First-principles data

Within DFT (r2SCAN), Co₂VTa in P4/mmm, tetragonal is found to have a formation energy from the elements of -0.16 eV atom⁻¹.
Ca3ScIn4 in P4/mmm was studied in DFT (r2SCAN), where its modulus of elasticity in shear equals 25.2 GPa, its Young's modulus of elasticity equals 63.5 GPa, its Poisson's ratio equals 0.26, its calculated density equals 4.87 g/cm3, its bulk modulus B equals 44.1 GPa and its elastic anisotropy index Aᵁ equals 2.9.
Within DFT (r2SCAN), CsCuRhF6 in Imma is found to have a formation energy from the elements of -2.16 eV atom⁻¹.
AuY₂Ca in Cmcm, orthorhombic was studied in DFT (r2SCAN), where its Ca 3d PDOS at EF (states/eV/Ca atom) equals 0.42, its Y 4d PDOS at EF (states/eV/Y atom) equals 0.90 and its Au 5d PDOS at EF (states/eV/Au atom) equals 0.042.
AgY₄SeS₂ in P2/m, monoclinic was studied in DFT (r2SCAN), where its elastic constant C46 equals 22.9 GPa.
CrMn₂CuO₆ in P1, triclinic was studied in r2SCAN+U, where its Js equals 1.06 T and its spin polarization at the Fermi level equals 100 %.
SnPtO₄ in P2/m, monoclinic was studied in hybrid DFT (HSE06), where its calculated bandgap energy equals 1.54 eV.
Pd₂EuLaAs₂ in P3̄m1, trigonal was studied in DFT (r2SCAN), where its shortest Pd–As distance equals 2.51 angstrom, its shortest Eu–Pd distance equals 3.22 angstrom and its shortest La–As distance equals 3.22 angstrom.
Within DFT (r2SCAN), K3Tl3MnO8 in R-3m is found to have a shortest Mn–O distance of 1.95 angstrom, a shortest Tl–O distance of 2.26 angstrom and a shortest K–O distance of 2.70 angstrom.
InRh₅Y₂Ge₂ in P4/mbm, tetragonal was studied in DFT (r2SCAN), where its interband ε2 at 0.5 eV equals 55, its interband ε2 at 0.75 eV equals 41, its interband ε2 at 1 eV equals 34, its interband ε2 at 1.25 eV equals 25, its interband ε2 at 1.5 eV equals 24 and its interband ε2 at 2 eV equals 18.
Within DFT (r2SCAN), IrRuZrY in F4̄3m, cubic is found to have an interband ε2 at 0.5 eV of 79, an interband ε2 at 0.75 eV of 52, an interband ε2 at 1 eV of 47, an interband ε2 at 1.25 eV of 41, an interband ε2 at 1.5 eV of 27 and an interband ε2 at 2 eV of 15.
Within DFT (r2SCAN), Sn₄Au₅Sb in R3̄m, rhombohedral is found to have a modulus of elasticity in shear of 14.2 GPa, a Young's modulus of elasticity of 40.4 GPa, a Poisson's ratio of 0.42, a calculated density of 11.4 g/cm3, a bulk modulus B of 83.3 GPa and an elastic anisotropy index Aᵁ of 24.
ZnCuIrLa in R3m, rhombohedral was studied in DFT (r2SCAN), where its hyperbolic spectral bandwidth Δ(ħω) equals 0.00 eV and its average interband ε₂ between 800 and 2500 nm equals 36.
GaAuCa₄ in C2/c, monoclinic was studied in DFT (r2SCAN), where its R(450 nm) equals 56 %, its R(550 nm) equals 63 %, its R(633 nm) equals 68 % and its R(650 nm) equals 68 %.
Experiment gives Ga2PbS4 (Fddd) a band gap of 2.85 eV (single crystal, 300 K, optical absorption). Ga₂PbS₄ in Fddd, orthorhombic was studied in r2SCAN + spin-orbit coupling, where its band gap Eg including spin-orbit coupling (r2SCAN) equals 2.34 eV.
Within r2SCAN shifted to the HSE06 gap, SnTlRh₃S₂ in R3̄m, rhombohedral is found to have a calculated absorption edge offset above Eg of 0.09 eV, a photon energy hν at the 10 per micron onset of direct absorption of 0.75 eV, a direct absorption coefficient at 589 nm of 64 per μm and a η_max of an ideal 0.5 μm thick solar cell (direct transitions only) of 8.3 %.
Dy2Ni12As7 in P-6 was studied in DFT (r2SCAN), where its formation energy from the elements equals -0.56 eV atom⁻¹.
PtRh₂RuLa₈ in P2/m, monoclinic was studied in DFT (r2SCAN), where its shortest La–Ru distance equals 2.80 angstrom, its shortest La–Rh distance equals 2.83 angstrom and its shortest La–Pt distance equals 2.92 angstrom.
Ta₂Ba₂O₇ in Cmcm, orthorhombic was studied in DFT (r2SCAN), where its modulus of elasticity in shear equals 67.3 GPa, its Young's modulus of elasticity equals 167 GPa, its Poisson's ratio equals 0.24, its calculated density equals 7.64 g/cm3, its bulk modulus B equals 93.8 GPa and its elastic anisotropy index Aᵁ equals 1.5.
Within DFT (r2SCAN), Ti₃Tl₂O₇ in P2₁/m, monoclinic is found to have a V/N of 14.6 Å³/atom.
Within DFT (r2SCAN), GaTiRh₂ in I4/mmm, tetragonal is found to have a 4d-projected electron count per Rh site in the occupied bands of 8.3, a centroid of the occupied Rh 4d PDOS (EF = 0) of -3.21 eV, a 3d-projected electron count per Ti site in the occupied bands of 2.7, a centroid of the occupied Ti 3d PDOS (EF = 0) of -2.87 eV, a 4s-projected electron count per Ga site in the occupied bands of 1.2 and a centroid of the occupied Ga 4s PDOS (EF = 0) of -7.61 eV.
ZrScB₄ in Immm, orthorhombic was studied in DFT (r2SCAN), where its elastic constant C44 equals 226 GPa, its elastic constant C55 equals 227 GPa and its elastic constant C66 equals 252 GPa.
Within r2SCAN + spin-orbit coupling, o-diphosphorus pentoxide is found to have a SOC-induced valence-band spin splitting of 0.00 meV and a spin splitting ΔCB of 0.00 meV.
C₁₀H₁₆N₆O₄S in P1̄, triclinic was studied in r2SCAN+rVV10 shifted to the HSE06 gap, where its refractive index n at 41° from [010] (λ = 589 nm) equals 1.62, its refractive index for 589 nm light polarised at an angle of 46° to the a-axis equals 1.75 and its principal refractive index at 589 nm (axis inclined 47° to c) equals 1.92.
Within DFT (r2SCAN), AuY₄SeS₂ in P2/m, monoclinic is found to have a bare Drude plasma energy of 3.24 eV, a minimum Drude plasma frequency over polarization directions of 2.77 eV, a lowest plasmon frequency of 12.77 eV, a Q_LSP (−ε′/ε″) at 633 nm of 0.17, a solar absorptivity of the opaque material of 50 % and a light transmittance τv of a 10 nm layer of 46 %.
Within DFT (r2SCAN), Ga₃ZnV₁₂ in Pmmm, orthorhombic is found to have a (ρλ)_max (worst transport axis) of 14.4 ×10⁻¹⁶ Ω m² and a transport spin polarisation of -13 %.
LaPd3Al5 in Cmcm was studied in DFT (r2SCAN), where its absorption cross section per unit volume of a small sphere in water from 400 to 700 nm equals 23 μm²/μm³ and its absorption cross section per unit volume of a small sphere in water from 700 to 1350 nm equals 4.9 μm²/μm³.
GaCo₃Mn₂ in Cmmm, orthorhombic was studied in DFT (r2SCAN), where its elastic constant C44 equals 135 GPa, its elastic constant C55 equals 151 GPa and its elastic constant C66 equals 59.6 GPa.
Within r2SCAN shifted to the HSE06 gap, BaB₂S₆ in Cmce, orthorhombic is found to have a photon energy hν at the 1 per micron onset of direct absorption of 3.85 eV, a calculated absorption edge offset above Eg of 0.25 eV, a photon energy hν at the 10 per micron onset of direct absorption of 4.37 eV, a direct absorption coefficient at 589 nm of 0.00 per μm and a η_max of an ideal 0.5 μm thick solar cell (direct transitions only) of 0.3 %.
Within DFT (r2SCAN), CaLaPd5P2 in P4/mmm is found to have an interband ε2 at 0.5 eV of 37, an interband ε2 at 0.75 eV of 41, an interband ε2 at 1 eV of 35, an interband ε2 at 1.25 eV of 30, an interband ε2 at 1.5 eV of 33 and an interband ε2 at 2 eV of 18.
Ca4Sb2Te in I-42d was studied in r2SCAN+rVV10, where its 5s-projected electron count per Sb site in the occupied bands equals 1.8, its centroid of the occupied Sb 5s PDOS (E_VBM = 0) equals -8.43 eV, its 5p-projected electron count per Sb site in the occupied bands equals 5.0, its centroid of the occupied Sb 5p PDOS (E_VBM = 0) equals -1.45 eV, its 5s-projected electron count per Te site in the occupied bands equals 1.9 and its centroid of the occupied Te 5s PDOS (E_VBM = 0) equals -11.28 eV.
C₁₂H₁₈Cl₃NO₂Si₂Ti in P1̄, triclinic was studied in r2SCAN+rVV10, where its 2p-projected electron count per N site in the occupied bands equals 4.3, its centroid of the occupied N 2p PDOS (E_VBM = 0) equals -3.36 eV, its 1s-projected electron count per H site in the occupied bands equals 0.7, its centroid of the occupied H 1s PDOS (E_VBM = 0) equals -5.24 eV, its 3d-projected electron count per Ti site in the occupied bands equals 2.2 and its centroid of the occupied Ti 3d PDOS (E_VBM = 0) equals -3.21 eV.